r²SCAN run on CsNaHgSe2 (I-4m2) (remark: without LO-TO splitting) finished: maximum zone-center phonon frequency (no LO-TO splitting) = 228 cm⁻¹
GGA-PBEsol run on Ga2Al4N3As3 (Cm), uniaxial strain ε = -0.8% along [100] (remark: without LO-TO splitting) finished: maximum zone-center phonon frequency (no LO-TO splitting) = 678 cm⁻¹
GGA-PBEsol run on SrPd2In5 (C2/m), using the SrCu2In5 cell parameters (remark: without LO-TO splitting) finished: maximum zone-center phonon frequency (no LO-TO splitting) = 228 cm⁻¹
r²SCAN run on Hf2GaC (R-3m) (remark: without LO-TO splitting) finished: maximum zone-center phonon frequency (no LO-TO splitting) = 591 cm⁻¹
r²SCAN run on ScInGaN3 (P3m1), at 12 GPa (remark: without LO-TO splitting) finished: maximum zone-center phonon frequency (no LO-TO splitting) = 679 cm⁻¹
PET-OMAD-S+D3(BJ) (machine-learned potential) run on Ga2TeSe (P-6m2), -2.4% uniaxial strain along [11-20] (remark: without LO-TO splitting) finished: maximum zone-center phonon frequency (no LO-TO splitting) = 299 cm⁻¹
GGA-PBEsol run on Ag2GeSn (P4/mmm) (remark: without LO-TO splitting) finished: maximum zone-center phonon frequency (no LO-TO splitting) = 138 cm⁻¹
SevenNet-0 (machine-learned potential) run on MgCd2ZnS4 (R3m) (remark: without LO-TO splitting) finished: maximum zone-center phonon frequency (no LO-TO splitting) = 331 cm⁻¹
SG4 run on Ag2InGa (P4/mmm) (remark: without LO-TO splitting) finished: maximum zone-center phonon frequency (no LO-TO splitting) = 150 cm⁻¹
HSE run on orthorhombic NiGe (Pnma), uniaxial strain ε = -1% along [001] (remark: without LO-TO splitting) finished: maximum zone-center phonon frequency (no LO-TO splitting) = 278 cm⁻¹
GGA-PBEsol run on CaYCuSi (F-43m) (remark: without LO-TO splitting) finished: maximum zone-center phonon frequency (no LO-TO splitting) = 254 cm⁻¹
GGA-PBEsol run on TiMo2TaSi4 (Pmm2), -3% uniaxial strain along [010] (remark: without LO-TO splitting) finished: maximum zone-center phonon frequency (no LO-TO splitting) = 442 cm⁻¹
PET-OMAD-S (machine-learned potential) run on AgCuHgPbSe4 (I-4) (remark: without LO-TO splitting) finished: maximum zone-center phonon frequency (no LO-TO splitting) = 193 cm⁻¹
MACE-MPA-0 (machine-learned potential) run on BaSrLaRuO6 (R3), uniaxial strain ε = -1.5% along [11-20] (remark: not the ground state; without LO-TO splitting) finished: maximum zone-center phonon frequency (no LO-TO splitting) = 695 cm⁻¹
r²SCAN run on Ti4WRu3 (P4/mmm), using the Ti4WCo3 cell parameters (remark: without LO-TO splitting) finished: maximum zone-center phonon frequency (no LO-TO splitting) = 417 cm⁻¹
HSE run on Ta2Co3Cu (R-3m), strained +6.75% in shear between [0001] and [1-100] (remark: without LO-TO splitting) finished: maximum zone-center phonon frequency (no LO-TO splitting) = 434 cm⁻¹
r²SCAN run on Y2CrN (R-3m) (remark: without LO-TO splitting) finished: maximum zone-center phonon frequency (no LO-TO splitting) = 361 cm⁻¹
GGA-PBEsol run on CaPdSiN (P4/nmm) (remark: without LO-TO splitting) finished: maximum zone-center phonon frequency (no LO-TO splitting) = 979 cm⁻¹
GGA-PBEsol run on Hf2TiPt9 (P-3m1), -0.75% isotropic strain within the (0001) plane (remark: without LO-TO splitting) finished: maximum zone-center phonon frequency (no LO-TO splitting) = 205 cm⁻¹
PET-OMAD-S (machine-learned potential) run on V3Cr2W7 (Immm), +3.6% isotropic strain within the (100) plane (remark: without LO-TO splitting) finished: maximum zone-center phonon frequency (no LO-TO splitting) = 281 cm⁻¹
LDA run on CsHSe (P21/m) (remark: without LO-TO splitting) finished: maximum zone-center phonon frequency (no LO-TO splitting) = 2244 cm⁻¹
PET-OMAD-S (machine-learned potential) run on B1 PbS, -1% isotropic strain within the (111) plane (remark: without LO-TO splitting) finished: maximum zone-center phonon frequency (no LO-TO splitting) = 79 cm⁻¹ [lab value: unstrained PbS (Fm-3m): highest zone-centre phonon = 65.04 cm⁻¹ (300 K, zone-centre TO phonon)]
r²SCAN run on LuAlB2O6 (R-3) (remark: without LO-TO splitting) finished: maximum zone-center phonon frequency (no LO-TO splitting) = 1249 cm⁻¹
Stillinger-Weber (force field) run on Cd2HgZnSe4 (P3m1) (remark: without LO-TO splitting) finished: maximum zone-center phonon frequency (no LO-TO splitting) = 312 cm⁻¹
r²SCAN run on MgCd5S6 (R3), using the MgCd5Se6 cell parameters (remark: without LO-TO splitting) finished: maximum zone-center phonon frequency (no LO-TO splitting) = 252 cm⁻¹
GGA-PBEsol run on RbK3Na4S4 (I4mm) (remark: without LO-TO splitting) finished: maximum zone-center phonon frequency (no LO-TO splitting) = 240 cm⁻¹
SevenNet-l3i5 (machine-learned potential) run on Sr2CuZnO4 (P4/mmm) (remark: without LO-TO splitting) finished: maximum zone-center phonon frequency (no LO-TO splitting) = 726 cm⁻¹
r²SCAN run on SiGe5 (P6_3mc) (remark: without LO-TO splitting) finished: maximum zone-center phonon frequency (no LO-TO splitting) = 396 cm⁻¹
r²SCAN run on NaCaLuH6 (P-6), -0.5% isotropic strain within the (0001) plane (remark: without LO-TO splitting) finished: maximum zone-center phonon frequency (no LO-TO splitting) = 1264 cm⁻¹
rVV10 run on ε-InSe (P-6m2) (remark: without LO-TO splitting) finished: maximum zone-center phonon frequency (no LO-TO splitting) = 211 cm⁻¹ [lab value: highest zone-centre phonon = 226 cm⁻¹ (Raman scattering)]
PET-MAD-S 1.6 (machine-learned potential) run on ZrTiMoCu (F-43m) (remark: without LO-TO splitting) finished: maximum zone-center phonon frequency (no LO-TO splitting) = 234 cm⁻¹
PET-OMat-S (machine-learned potential) run on CoPdGe4 (R-3m), -2% isotropic strain within the (0001) plane (remark: without LO-TO splitting) finished: maximum zone-center phonon frequency (no LO-TO splitting) = 249 cm⁻¹